| formula | space group | system | theory | remark | result | measured |
|---|---|---|---|---|---|---|
| trigonal Ga$_5$InSb$_6$ | P3m1 | - | PET-MAD-S 1.6 (machine-learned potential) | - | C$_{44}$ 23.29 GPa; ν (Hill average) 0.261; Vickers hardness predicted by an empirical model 4.003 GPa; v$_L$ (polycrystal) 3.852 km s⁻¹; transverse elastic wave velocity in the polycrystal 2.191 km s⁻¹; θ$_D$ from elastic constants 233.6 K | - |
| matlockite-type BaFCl | - | (001) in-plane biaxial strain of +2.4%, no out-of-plane cell relaxation | HSE06@PBE | - | computed smallest direct gap 6.934 eV | - |
| MoSeTe | - | sheet, +1.5% biaxial strain in its plane | DFT-PBEsol | - | average distance from each atom to its closest neighbor 2.623 angstrom; geometric thickness (center to center of the outermost atoms) 4.138 angstrom; shortest bond length from Se to its first coordination sphere 2.583 angstrom; maximum first-shell bond length around selenium 2.632 angstrom | - |
| orthorhombic Ag$_3$Zn$_3$Ge$_2$ | Pmm2 | under biaxial strain of +2.4% in the (001) plane | DFT-PBE | - | computed band-gap energy 0.00 eV | - |
| rutile HfO$_2$ | P4$_2$/mnm | under biaxial strain of +1.2% in the (001) plane | DFT-PBE | - | E(ε) − E(0) 3.795 meV atom⁻¹; mean biaxial stress (tension positive) 4.205 GPa | - |
| cubic K$_2$YCuI$_6$ | Fm-3m | - | DFT-PBEsol | - | unit-cell edge length a 11.54 angstrom; density 4.292 g/cm³; average distance from each atom to its closest neighbor 3.068 angstrom | - |
| GeCuTe2 | P4/mmm | - | DFT-PBE | doubtful | DOS within ~0.2 eV of E$_F$ 0.562 states/eV per atom; average Fermi velocity 5.577 10⁵ m/s | - |
| Ti2NiSi6 | Immm | - | SevenNet-l3i5 (machine-learned potential) | doubtful: it relaxed to a cell whose proportions differ from the given one's by over 8% | VRH shear modulus G 48.02 GPa; E$_{VRH}$ 128.2 GPa | - |
| tetragonal SrRu$_2$PbO$_6$ | P4/mmm | external pressure of 2 GPa | DFT (LDA) | - | DOS within ~0.2 eV of E$_F$ 0.958 states/eV per atom | - |
| Sb2Se2Te | R-3m | +1% biaxial strain in the (0001) plane | PBE+D3(BJ) | - | E(ε) − E(0) 1.366 meV atom⁻¹; mean biaxial stress (tension positive) 0.795 GPa | - |
| trigonal Zr$_4$In$_2$BO | P-3m1 | external pressure of 8 GPa | DFT-PBEsol | - | total DOS at the Fermi energy 0.467 states/eV per atom | - |
| Li2TaNbO6 | R3 | - | DFT-PBE | - | unit-cell edge length a 5.189 angstrom; c 13.96 angstrom; density 5.873 g/cm³; average distance from each atom to its closest neighbor 1.940 angstrom; shortest bond length from Nb to its first coordination sphere 1.901 angstrom; maximum first-shell bond length around niobium 2.122 angstrom | - |
| RuGe | P213 | on the lattice of RuSi | DFT-PBE | - | computed smallest direct gap 0.269 eV | unstrained RuGe (B20 cubic, P213): band gap 0.15 eV (ceramic, electrical resistivity) |
| rutile MgF$_2$ | P4$_2$/mnm | under biaxial strain of -1.2% in the (001) plane | r2SCAN+D3(BJ) | - | mean atomic volume 10.6 Å3/atom | unstrained MgF2 (P42/mnm): volume 10.87 Å³/atom (diffraction) |
| WMoS4 | P-6m2 | -1.5% biaxial strain in the (0001) plane | PET-OMAD-S+D3(BJ) (machine-learned potential) | - | mean atomic volume 16.0 Å3/atom | - |
| SnHgSeTe | Pmm2 | - | DFT (LDA) | - | DOS within ~0.2 eV of E$_F$ 0.228 states/eV per atom; average Fermi velocity 6.776 10⁵ m/s | - |
| orthorhombic PdNi$_3$ | Cmmm | - | MACE-MPA-0 (machine-learned potential) | - | bulk modulus K 197 GPa | - |
| tetragonal Ag$_3$In$_4$ | I4/mmm | under uniaxial strain of +0.75% in the [001] direction | DFT-PBEsol | - | DOS within ~0.2 eV of E$_F$ 0.340 states/eV per atom | - |
| NiSi | Pmmn | +2.4% biaxial strain in the (010) plane | DFT-PBEsol | - | lowest zone-center optical phonon frequency (negative if imaginary) 179.6 cm-1 | - |
| orthorhombic InBNAs | Pmm2 | - | revTPSS | - | DOS within ~0.2 eV of E$_F$ 0.266 states/eV per atom; average Fermi velocity 6.798 10⁵ m/s | - |
| Sn$_2$ZrTe$_4$Se$_2$ | - | two-dimensional structure | DFT-r2SCAN | - | average distance from each atom to its closest neighbor 2.815 angstrom; geometric thickness (center to center of the outermost atoms) 3.711 angstrom; unit-cell edge length a 3.871 angstrom; b 21.43 angstrom; Zr-site bond length averaged over the 6 nearest neighbours 2.845 angstrom | - |
| Tl4AsF | R-3m | +3% uniaxial strain along [11-20], other dimensions held | DFT-PBE | doubtful | DOS within ~0.2 eV of E$_F$ 0.387 states/eV per atom | - |
| NaCl | - | - | DFT-r2SCAN | without LO-TO splitting | maximum zone-center phonon frequency (no LO-TO splitting) 179 cm-1 | NaCl (Fm-3m): highest zone-centre phonon 164 cm⁻¹ (film, far-infrared transmission) |
| rhombohedral Y$_6$ScInN$_8$ | R-3m | (10-10) in-plane biaxial strain of -3%, no out-of-plane cell relaxation | DFT-PBEsol | - | E(ε) − E(0) 36.36 meV atom⁻¹; mean biaxial stress (tension positive) -14.94 GPa | - |
| orthorhombic CsCNS | Pnma | applied [010]–[001] shear of +1.2% | PBEsol+D3(BJ) | - | effective mass of electrons 0.91 m₀ | - |
| rhombohedral K$_2$CuMn$_3$F$_{12}$ | R-3m | - | PBE+U | - | formation energy from the elements -2.73 eV/atom | - |
| rhombohedral Hg$_2$Mg$_3$S$_2$Se$_3$ | R3m | - | DFT-PBEsol | doubtful: the gap is so narrow that the bands may be inverted | hole effective mass (harmonic mean over directions) 0.143 m₀ | - |
| tetragonal WO3 | P4/ncc | -3% biaxial strain in the (100) plane | DFT-PBE | doubtful | effective mass of electrons 0.28 m₀ | unstrained WO3 (P21/c): electron mass 0.9 m_e (298 K, approximate value) |
| HfZrSn$_2$Se$_8$ | - | two-dimensional structure, uniaxial Δa/a$_0$ = -2.4%, with a the shortest lattice vector | DFT-PBEsol | doubtful | E(ε) − E(0) 2.760 meV atom⁻¹ | - |
| tetragonal Fe$_3$Co$_2$Ni | P4/mmm | under biaxial strain of -1% in the (100) plane | DFT-PBE | doubtful | magnetization M 2.08 Bohr magnetons per atom | - |
| monoclinic LuGa$_2$AlO$_6$ | Cm | under biaxial strain of -3% in the (001) plane | DFT-PBE | - | E(ε) − E(0) 19.68 meV atom⁻¹; mean biaxial stress (tension positive) -8.811 GPa | - |
| tetragonal TiO$_2$ | P4$_2$/nmc | same cell size and shape as HfO$_2$ | DFT-HSE06 | - | computed band-gap energy 3.23 eV | unstrained TiO2 (anatase, I41/amd): band gap 3.2 eV |